Q: What does PET-OMAD-S (machine-learned potential) give for ordered PtSn0.5Si0.5 (space group Pmn2_1, No. 31)?
A: The Voigt–Reuss–Hill shear modulus is 52.10 GPa, the E_VRH is 141.0 GPa, the Voigt-Reuss-Hill Poisson ratio ν_VRH is 0.353, the longitudinal sound velocity vl (polycrystalline) is 4.179 km s⁻¹, the transverse sound velocity vt of the polycrystalline aggregate is 1.990 km s⁻¹ and the Debye temperature derived from elastic moduli is 259.5 K.

Task: estimate the DFT (PBEsol) result for Li2CuN (space group P3m1, No. 156) (uniaxial strain ε = +3% along [11-20]).
Answer: volume 10.9 Å^3/atom

Task: estimate the RPBE result for ordered NiGe0.5Si0.5 (space group Pmn2_1, No. 31) (remark: doubtful: it includes the strain energy of another functional's geometry).
Answer: E_form -0.36 eV/atom

When Sb (Pm-3m) at ambient pressure is measured, the volume is 31.55 Å³/atom (diffraction).
Q: What does r2SCAN+rVV10 give for simple cubic Sb (under an applied pressure of 1 GPa)?
A: The volume is 28.6 Å^3/atom.